Calculated properties

[PET-MAD-S 1.6+D3(BJ) (machine-learned potential)] tetragonal GaIn2SbAs2 in I-4m2, No. 119 (remark: without LO-TO splitting): highest Γ-point phonon frequency = 240 cm⁻¹
[SevenNet-0 (machine-learned potential)] YScAl2N4 in P2/m, -1% biaxial strain in the (001) plane (remark: without LO-TO splitting): highest Γ-point phonon frequency = 735 cm⁻¹
[r²SCAN] tetragonal Hf2Ag in I4/mmm, No. 139 (remark: without LO-TO splitting): highest Γ-point phonon frequency = 162 cm⁻¹
[GGA-PBEsol] tetragonal Be4CdS5 in I-4m2, No. 119 (remark: without LO-TO splitting): highest Γ-point phonon frequency = 634 cm⁻¹
[r²SCAN] rock salt TiN in Fm-3m, No. 225 (remark: without LO-TO splitting): highest Γ-point phonon frequency = 520 cm⁻¹
[r²SCAN] rock salt YAs (remark: without LO-TO splitting): highest Γ-point phonon frequency = 177 cm⁻¹
[PET-OMAD-S (machine-learned potential)] hexagonal PtAu in P-6m2, No. 187, +2.25% biaxial strain in the (0001) plane, other dimensions held (remark: without LO-TO splitting): highest Γ-point phonon frequency = 149 cm⁻¹
[PBE+D3(BJ)] ringwoodite (Mg2SiO4), +5.4% shear strain between [001] and [110] (remark: without LO-TO splitting): highest Γ-point phonon frequency = 810 cm⁻¹; vs lab value: unstrained Mg2SiO4 (spinel, Fd-3m): highest zone-centre phonon = 837 cm⁻¹ (powder, micro-Raman)
[rev-vdW-DF2] monoclinic TaSnTe4 in P2/m, No. 10 (remark: without LO-TO splitting): highest Γ-point phonon frequency = 166 cm⁻¹
[MACE-MPA-0 (machine-learned potential)] orthorhombic RhIr3O8 in Cmmm, No. 65 (remark: without LO-TO splitting): highest Γ-point phonon frequency = 649 cm⁻¹
[PET-OMat-S (machine-learned potential)] orthorhombic HfGeO4 in Cmmm, No. 65 (remark: without LO-TO splitting): highest Γ-point phonon frequency = 772 cm⁻¹
[GGA-PBE] La3InSi in Pm-3m (remark: without LO-TO splitting): highest Γ-point phonon frequency = 271 cm⁻¹
[optB88-vdW] Janus SnSSe (remark: without LO-TO splitting): highest Γ-point phonon frequency = 289 cm⁻¹
[CHGNet 0.3.0 (machine-learned potential)] MoSe2, freestanding sheet, +1% biaxial strain in its plane (remark: without LO-TO splitting): highest Γ-point phonon frequency = 283 cm⁻¹
[GGA-PBE] tetragonal YPS4 in I-4, No. 82 (remark: without LO-TO splitting): highest Γ-point phonon frequency = 531 cm⁻¹
[PET-MAD-S 1.6 (machine-learned potential)] alpha-GeTe in R3m, +0.8% biaxial strain in the (0001) plane (remark: without LO-TO splitting): highest Γ-point phonon frequency = 144 cm⁻¹; vs lab value: unstrained GeTe (rhombohedral, R3m): highest zone-centre phonon = 140 cm⁻¹ (A1 mode, Raman)
[GGA-PBEsol] monoclinic ordered Ge0.25Si0.75 in P2/m, No. 10, +2.4% biaxial strain in the (001) plane (remark: without LO-TO splitting): highest Γ-point phonon frequency = 480 cm⁻¹; vs lab value: Ge0.25Si0.75 (diamond-type random alloy, Fd-3m): highest zone-centre phonon = 502 cm⁻¹ (film, 300 K, Raman scattering)
[GGA-PBEsol] HfSnSi2O8 in Immm (remark: without LO-TO splitting): highest Γ-point phonon frequency = 862 cm⁻¹
[GFN1-xTB (tight binding)] hexagonal BAs in P63/mmc, No. 194, -3% biaxial strain in the (0001) plane (remark: without LO-TO splitting): highest Γ-point phonon frequency = 1014 cm⁻¹; vs lab value: unstrained BAs (zinc blende, F-43m): highest zone-centre phonon = 698 cm⁻¹ (single crystal, 294 K, Raman spectroscopy)
[PET-OMAD-S (machine-learned potential)] TaS2, freestanding sheet, +1.2% biaxial strain in its plane (remark: without LO-TO splitting): highest Γ-point phonon frequency = 379 cm⁻¹
[SCC-DFTB (tight binding)] hcp Ag (remark: without LO-TO splitting): highest Γ-point phonon frequency = 106 cm⁻¹
[SevenNet-0 (machine-learned potential)] rhombohedral ordered Si0.5Sn0.5 in R-3m, No. 166 (remark: without LO-TO splitting): highest Γ-point phonon frequency = 405 cm⁻¹
[CHGNet 0.3.0 (machine-learned potential)] hexagonal close-packed Re (remark: without LO-TO splitting): highest Γ-point phonon frequency = 87 cm⁻¹
[MACE-MPA-0 (machine-learned potential)] tetragonal ordered PbHf0.5Ti0.5O3 in P4/mmm, No. 123 (remark: without LO-TO splitting): highest Γ-point phonon frequency = 753 cm⁻¹
[vdW-DF-cx] tetragonal ordered InP0.5Sb0.5 in P-4m2, No. 115 (remark: without LO-TO splitting): highest Γ-point phonon frequency = 278 cm⁻¹
[LDA] rock salt HfN (remark: without LO-TO splitting): highest Γ-point phonon frequency = 527 cm⁻¹
[LDA] GaAs in R-3m (remark: without LO-TO splitting): highest Γ-point phonon frequency = 281 cm⁻¹; vs lab value: GaAs (F-43m): highest zone-centre phonon = 269.1 cm⁻¹ (polycrystal, 295 K, micro-Raman)
[r²SCAN] monoclinic ordered ZnS0.75Se0.25 in Pm, No. 6 (remark: without LO-TO splitting): highest Γ-point phonon frequency = 334 cm⁻¹
[r²SCAN] CdF2, freestanding sheet, +3.2% uniaxial strain along a shortest lattice vector, other dimensions held (remark: without LO-TO splitting): highest Γ-point phonon frequency = 317 cm⁻¹
[GGA-PBEsol] cubic WO3, -4.5% uniaxial strain along [001], other dimensions held (remark: without LO-TO splitting): highest Γ-point phonon frequency = 803 cm⁻¹
[PET-MAD-S 1.6+D3(BJ) (machine-learned potential)] rock-salt ZnO in Fm-3m, -0.5% biaxial strain in the (001) plane (remark: without LO-TO splitting): highest Γ-point phonon frequency = 286 cm⁻¹; vs lab value: unstrained ZnO (P63mc): highest zone-centre phonon = 551.7 cm⁻¹ (single crystal, 10 K, inelastic neutron scattering)
[GGA-PBEsol] rhombohedral LaAlO3 in R-3c, No. 167 (remark: without LO-TO splitting): highest Γ-point phonon frequency = 755 cm⁻¹